{"compound": "AlB2-type UB2", "method": "BEEF-vdW", "cell volume per atom [Å³ per atom]": 11.1, "experimental value": "volume 11.28 Å³/atom (diffraction)"}
{"compound": "calcite-type FeBO3", "space_group": "R-3c", "method": "r2SCAN", "remark": "the highest polar mode's", "zone-centre transverse optical phonon frequency [cm^-1]": 1198}
{"compound": "defect chalcopyrite ZnGa2Se4", "space_group": "I-4", "method": "SCAN", "a [Å]": 5.551, "unit cell dimension c [Å]": 10.916, "experimental value": "a = 5.496, c = 10.99 Å (defect chalcopyrite, 298 K, structure uncertain)"}
{"compound": "brucite (Mg(OH)2)", "method": "HSE06+D3", "remark": "of the electrons alone, at long wavelengths", "refractive index n": 1.57, "Δn": 0.00743, "experimental value": "refractive index 1.559 (brucite, at 589 nm), size of the birefringence 0.021 (brucite)"}
{"compound": "D024 TiPd3", "space_group": "No. 194", "method": "BEEF-vdW, with its ensemble's spread", "formation energy [eV per atom]": -0.60, "experimental value": "formation enthalpy -0.674 eV per atom"}
{"compound": "CeNi2Al3", "space_group": "P6/mmm", "method": "rVV10", "cell volume per atom [Å³ per atom]": 16.5}
{"compound": "monoclinic In6S7", "space_group": "No. 11", "method": "r2SCAN+D3", "calculated Eg (direct) [eV]": 0.35, "experimental value": "band gap 0.75 eV (intrinsic dark conductivity)"}
{"compound": "Cu12Sb4S13", "space_group": "I-43m", "method": "rev-vdW-DF2", "magnetization M [μ_B/atom]": 0.00}
{"compound": "CuAl2O4 spinel", "method": "PBE0", "formation energy [eV per atom]": -2.44, "experimental value": "formation enthalpy -1824 kJ/mol (powder, DSC of the reaction with CO)"}
{"compound": "Magnéli phase Ti4O7", "system": "on the r2SCAN+U structure", "method": "r2SCANh", "calculated VBM–CBM gap [eV]": 0.93, "experimental value": "Ti4O7 (phase not stated): optical gap 0.25 eV (low-temperature phase, approximate, optical absorption onset)"}
{"compound": "CdTe", "method": "revPBE", "formation energy [eV per atom]": -0.51, "experimental value": "formation enthalpy -92.5 kJ/mol (single crystal, 298 K)"}
{"compound": "hexagonal YAuGe", "space_group": "No. 186", "method": "vdW-DF-cx", "longitudinal acoustic velocity (vL) [km/s]": 4.14, "transverse sound velocity vt [km/s]": 2.21, "Debye temperature θD [K]": 268, "experimental value": "Debye temperature 289 K (calorimetric, T^3 term of the low-temperature specific heat)"}